First-principles data

Task: estimate the r2SCAN-L result for epsilon-tellurium tetraiodide.
Answer: volume 45.4 Å³/atom

Q: What does revPBE give for CdYb$_2$S$_4$ thiospinel?
A: The lattice constant a is 11.313 Å.
Experiment gives it a = 11.072 Å (diffraction).

Task: estimate the DFT (PBE) result for CePt2 in Fd-3m.
Answer: spin moment of Ce 0.68 μB

Q: What does r2SCAN+U give for ilmenite nickel titanate?
A: The spin moment of Ni is 1.69 μB.
Experimentally, NiTiO3 (R-3) has an ordered moment of 2.25 μB (powder, for Ni, neutron diffraction).